First-principles data

Compound & Symmetry & Case & Functional & Remark & Result & experimental value \\
\hline
CsTe$_2$O$_6$ & Fd$\bar{3}$m, cubic & - & r2SCAN+D3(BJ)-ATM & - & DOS near E$_F$ (about ±0.4 eV) 0.056 states/eV per atom & - \\
rutile MoO2 & P42/mnm & (101) surface, 7.8 Å film & r²SCAN & doubtful & WF 4.31 eV & MoO2 (monoclinic distorted rutile, P21/c): work function 5.15 eV (VLEED) \\
Ni2AuIn2 & P4/mbm & (100) surface, 3.4 Å film & r²SCAN & - & DOS near E$_F$ (about ±0.2 eV) 0.760 states/eV per atom & - \\
Ga7As5Sb2 & P1 & neutral As-on-Sb antisite (site 2 of 2), 28-atom cell & PBEsol0 & - & computed widest DOS gap near the Fermi level E$_F$ 1.354 eV; computed E$_{LUMO}$ − E$_{HOMO}$ 1.354 eV & - \\